Simulation summary

formula; symmetry; system; method; remark; vacuum work function [eV]; experimental value
HfCuGe (hafnium copper germanide); I4/mmm; (0 0 1) surface plane, t_film = 13.3 Å; DFT (PBEsol); -; 3.47; -
CoAuSb4 (cobalt gold antimonide); P2/m; (1 1 0) surface plane, t_film = 9.5 Å; DFT (PBEsol); -; 4.54; -
Y2BiO2 (yttrium bismuth oxide); I4/mmm; (1 0 1) surface plane, t_film = 7.4 Å; DFT (PBEsol); -; 2.77; -
D022 ZrAl3; I4/mmm; (100) surface, 5.9 Å film; DFT-LDA; -; 4.35; ZrAl3 (phase not stated): work function 3.31 eV (1400 K, approximate)
TaSnSe4 (tantalum tin selenide); P2/m; nanosheet, 1-layer; DFT (r2SCAN); -; 5.39; -
ε-CoSi (0 0 1) surface; -; t_film = 4.4 Å; DFT (PBEsol); -; 4.71; CoSi (P213): work function 4.87 eV (polycrystal)
intermetallic AgCu2Sn (11-20) surface; P-6m2; t_film = 6.1 Å; DFT (PBEsol); doubtful: the cells may differ in a second way, such as a distortion that only some of them made, so their differences needn't come from the stated change; 4.43; -
HfZr3Sn4Te16 (hafnium zirconium tin telluride); -; nanosheet; DFT (r2SCAN); -; 5.33; -
corundum-type Ti2O3 (0001) surface; R-3c; t_film = 7.0 Å; DFT (PBE); -; 3.16; Ti2O3 (R-3c): work function 3.9 eV (single crystal, (10-12) face, UHV cleaved)
VGe2Sb (11-20) surface; R3m; t_film = 5.5 Å; DFT-LDA; -; 4.37; -
Mn3Ir; P63/mmc; (0001) surface, 4.0 Å film; DFT (PBEsol); doubtful; 5.17; -
Al2Cu; Immm; (001) surface, 4.1 Å film; DFT (PBE); -; 4.41; -
GdRuPdSi2 (gadolinium ruthenium palladium silicide); I-4m2; (1 0 0) surface plane, t_film = 8.2 Å; DFT (PBE); -; 4.02; -
K; -; (001) film, about 8 Å thick, with Li for the outermost K; DFT (PBE); -; 2.77; -
PdNiGeSi; -; (100) film, about 8 Å thick (on the ordered crystal's own axes); optB88-vdW; -; 4.56; -
ZrTaSi4 (zirconium tantalum silicide); F222; (1 1 0) surface plane, t_film = 4.3 Å; DFT (PBEsol); -; 3.92; -
NbWSe4; Cm; sheet, 1 layer; PBE+D3(BJ); -; 5.32; -
NbSeTe; P63mc; nanosheet, number of layers: 2; PBE+D3(BJ); doubtful; 5.01; -
CoSi2 (cobalt silicide); -; (110)-cut slab, thickness ≈ 9 Å, Mo substituted for the outermost Si; DFT (PBEsol); -; 5.12; -
GaTa4Se8; F-43m; (001) surface, 10.3 Å film; DFT (PBEsol); -; 4.51; -
Ti4CN3 (11-20) surface; R-3m; t_film = 4.5 Å; DFT-LDA; -; 3.88; -
orthorhombic PtSi (0 1 0) surface; Pnma; t_film = 7.3 Å; DFT (PBE); -; 4.87; PtSi (Pnma): work function 4.97 eV
LaFeSi (lanthanum iron silicide); P4/nmm; (1 0 0) surface plane, t_film = 12.1 Å; DFT (r2SCAN); doubtful; 3.10; LaFeSi (P4/nmm): work function 3.2 eV (powder)
Zr2Ni; I4/mcm; (101) surface, 10.0 Å film; DFT (PBEsol); -; 3.63; -
SrSi2 (strontium silicide); I41/amd; (1 1 0) surface plane, t_film = 4.6 Å; DFT-LDA; -; 3.23; -
ordered RuGe0.5Si0.5 (0 0 1) surface; P21; t_film = 9.5 Å; DFT (PBEsol); -; 4.64; -
Ta2PdS6 (tantalum palladium sulfide); -; tungsten substitutional on tantalum (W_Ta) in a sheet, 25% W substitution; DFT (PBE); -; 5.19; -
Zr3C2N (10-10) surface; P6322; t_film = 9.7 Å; DFT (PBEsol); -; 3.31; -
Ti (0 0 1) surface; Fm-3m; t_film = 16.2 Å; DFT (r2SCAN); -; 4.09; Ti (P63/mmc): work function 4.33 eV (approximate)
ScVGe4; F222; (110) surface, 8.7 Å film; DFT-LDA; -; 4.12; -
intermetallic NiCu2; -; (010)-cut slab, approximately 7 Å thick; DFT (PBEsol); -; 4.89; -
intermetallic CoCu2 (1 0 0) surface; C2/m; t_film = 12.2 Å; DFT (PBEsol); -; 5.08; -